DFT results

- Bi2Ti4O11 [C2/m], P substituting for O (site 2 of 6), 9.09% P: DFT (PBEsol) lattice parameter a 16.07 Å, length of lattice vector b 3.702 Å, c 11.56 Å, average of the 2 shortest interatomic distances from the doping site 2.640 Å, change in cell volume per atom 11.99 %
- cubic BAs [F-43m]: DFT-LDA bulk modulus B 143 GPa [expt.: bulk modulus 148 GPa (cubic)]
- thortveitite (Sc2Si2O7): MACE-MPA-0 (machine-learned potential) average volume per atom 11.9 A^3/atom [expt.: volume 11.47 Å³/atom (diffraction)]
- chalcopyrite MgSiN2, (110) surface plane, 8.2 Å film: TPSS E_vac − E_VBM 5.29 eV
- ZrMo2O8 [No. 164], two-dimensional crystal, 1 layer: SevenNet-0+D3(BJ) (machine-learned potential) cleavage energy Ecl 0.46 J/m²
- cuprite (Cu2O), Mn_Cu defect, 1 in 32: DFT (PBE) (remark: doubtful: the moment doesn't fit the electron count, so bands are partly filled on this k-mesh) total spin magnetic moment of the cell 4.25 Bohr magnetons, maximum local spin moment 3.313 Bohr magnetons
- ordered Si0.5Ge0.125Sn0.375 [No. 25]: DFT (PBE) electronic density of states near the Fermi level (within about 0.4 eV) 0.087 states/eV per atom
- MnP-type PdSn, (100) surface plane, 6.1 Å film: r2SCAN meta-GGA electron work function 4.35 eV
- ZrC, (001) film, about 9 Å thick, with Hf for the outermost Zr: DFT (PBE) electron work function 4.06 eV
- sinoite (Si2N2O), V_Si× defect, 30-atom cell: DFT (PBEsol) total spin magnetic moment of the cell 4 Bohr magnetons, maximum local spin moment 0.357 Bohr magnetons
- beta-Si3N4, Li_i× defect, 28-atom cell: PBE+D3(BJ) (remark: doubtful) total spin magnetic moment of the cell 0.000 Bohr magnetons, maximum local spin moment 0.000 Bohr magnetons
- ZrGe [Pnma], (001) surface, 10.8 Å film: DFT (PBE) calculated energy band gap 0.00 eV [expt.: bulk ZrGe (Pnma): band gap 0 eV (metallic, no gap)]